germanium disulphide in #137 | HSE06 | calculated smallest direct gap 2.183 eV
Sc3Y2Al3N8 in #8 | B3LYP | calculated smallest direct gap 2.800 eV
TiSiC2 in P3m1, -3% uniaxial strain along [0001], other dimensions held | PBEsol | calculated smallest direct gap 1.321 eV
Al2PAs in #115 | GW (G0W0 from PBE) | calculated smallest direct gap 2.143 eV
Pb3Nb2O8 in #5 | HSE06 | calculated smallest direct gap 4.548 eV
In3B5N8 in #25 | HSE06@PBE | calculated smallest direct gap 1.531 eV
PbSiCl6 in #5, +2.4% strain along [100], no Poisson relaxation | HSE06@PBE | calculated smallest direct gap 4.852 eV
CaZnHf2O6 in #123 | HSE06 | calculated smallest direct gap 1.696 eV
CuAu-ordered InGaP2, +1% biaxial strain parallel to (001) | LDA | calculated smallest direct gap 0.904 eV [experiment: unstrained Ga0.5In0.5P (alloy, F-43m): band gap = 1.9 eV (298 K, direct, random alloy (disordered Ga/In))]
hexagonal lanthanum tribromide, -1.2% biaxial strain parallel to (0001) | HSE06 | calculated smallest direct gap 4.635 eV [experiment: unstrained LaBr3 (P63/m): band gap = 5.9 eV]
InGa3Al2P6 in #156 | PBE | calculated smallest direct gap 1.312 eV
zinc blende SiGe | HSE06 | calculated smallest direct gap 2.221 eV